How well do first-principles methods describe KZn4Sb3O12 (R3)?

### Volume
| source | value | notes |
|---|---|---|
| DFT-HSE06 | 12.59 Å³/atom | calculated |
| DFT-r2SCAN | 12.52 Å³/atom | calculated |
| DFT-PBE | 13.09 Å³/atom | calculated |
| measured | 12.44 Å³/atom | 293 K, diffraction |